{"formula": "bismuth orthosilicate (Bi4Si3O12)", "sg": "P-43m", "xc": "PBE", "volume [Å³ per atom]": 28.4, "measured": "Bi4Si3O12 (I-43d): volume 14.32 Å³/atom (diffraction)"}
{"formula": "Lu2MnPt2", "sg": "Immm", "xc": "PBEsol", "formation energy [eV per atom]": -0.83}
{"formula": "Br6NaSb", "sg": "R-3", "xc": "r2SCAN+rVV10", "density [g/cm³]": 4.22, "energy above competing phases [meV/atom]": 36, "cohesive energy [eV/atom]": 2.37}
{"formula": "Ag3NaTe2", "sg": "P-3m1", "xc": "HSEsol", "formation energy [eV per atom]": -0.28}
{"formula": "CrO4Sn", "sg": "C2/m", "xc": "G₀W₀@HSE06", "least direct gap within one spin by G0W0 from HSE06 [eV]": 2.09, "splitting of the conduction edge between the spins by G0W0 from HSE06 [eV]": 1.39, "band gap by G0W0 from HSE06 [eV]": 2.07, "splitting of the valence edge between the spins by G0W0 from HSE06 [eV]": 0.41}
{"formula": "Ca5Cd4Ni", "sg": "P-1", "xc": "r2SCAN", "volume [Å³ per atom]": 27.9}
{"formula": "PbFeF7", "sg": "C2/m", "xc": "r2SCAN+U", "formation energy [eV per atom]": -2.29}
{"formula": "LaGdSb", "sg": "I4/mmm", "xc": "r2SCAN", "largest atomic moment [μB]": 7.68, "magnetisation [T]": 1.10, "size of the spin polarisation at Fermi level [%]": 1, "lead of parallel spins over the best other order [meV per magnetic atom]": 49}
{"formula": "EuK4Si2Te6", "sg": "R3", "xc": "PBE", "largest atomic moment [μB]": 6.87, "magnetisation [T]": 0.17, "lead of parallel spins over the best other order [meV per magnetic atom]": 0.0}
{"formula": "AcAlCl6", "sg": "R3", "xc": "HSE06", "theoretical least direct gap [eV]": 6.33}
{"formula": "xenotime-type europium phosphate", "xc": "PBEsol", "energy to lift an f electron into the empty bands, in the Hubbard-I limit [eV]": 9.0}
{"formula": "K2Co(HPO3)2·2H2O", "sg": "C2/m", "xc": "r2SCAN", "splitting of the conduction edge between the spins [eV]": 0.00}
{"formula": "Mg4Ni6PSi", "sg": "R-3m", "xc": "PBEsol, Reuss's bound at 300 K", "Reuss bulk modulus at 300 K by PBEsol [GPa]": 134}
{"formula": "Be2PtRb2Se4", "sg": "C2/m", "xc": "r2SCAN+rVV10", "density [g/cm³]": 5.45, "energy above competing phases [meV/atom]": 13, "cohesive energy [eV/atom]": 3.93}
{"formula": "F6FeLiRb2", "sg": "P4/mmm", "xc": "HSE06", "narrowing of the HSE06 gap on aligning the spins [eV]": 0.61, "HSE06 gap with parallel spins [eV]": 2.63}
{"formula": "pilsenite (Bi4Te3)", "xc": "rev-vdW-DF2", "volume [Å³ per atom]": 34.7, "measured": "volume 34.22 Å³/atom (diffraction)"}
{"formula": "RaAg2SnSe4", "sg": "I222", "xc": "r2SCAN+rVV10", "volume [Å³ per atom]": 28.8}
{"formula": "GePa2U", "sg": "P4/mmm", "xc": "r2SCAN", "formation energy [eV per atom]": -0.29}
{"formula": "B2BeTe4", "sg": "I-4", "case": "non-spin-polarized", "xc": "r2SCAN", "bulk modulus [GPa]": 58}
{"formula": "ilmenite-type magnesium metagermanate", "xc": "r2SCAN0", "volume [Å³ per atom]": 9.5, "measured": "volume 9.67 Å³/atom (diffraction)"}
{"formula": "B2CNNa", "sg": "Pbcm", "xc": "G0W0 with the Bethe-Salpeter equation (from r2SCAN)", "remark": "estimated for the indirect exciton, with the direct one at 2.37 eV", "theoretical optical gap by G0W0 and the Bethe-Salpeter equation [eV]": 1.77}
{"formula": "Fe3RhY2", "sg": "R-3m", "xc": "r2SCAN", "volume [Å³ per atom]": 17.2}
{"formula": "K2O8Os3", "sg": "C2/m", "xc": "r2SCAN+rVV10", "formation energy [eV per atom]": -1.31}
{"formula": "CrMn2P3Rb3", "sg": "C2/m", "xc": "r2SCAN+rVV10", "largest atomic moment [μB]": 3.87, "magnetisation [T]": 0.00, "size of the spin polarisation at Fermi level [%]": 0.0, "lead of parallel spins over the best other order [meV per magnetic atom]": -343.6}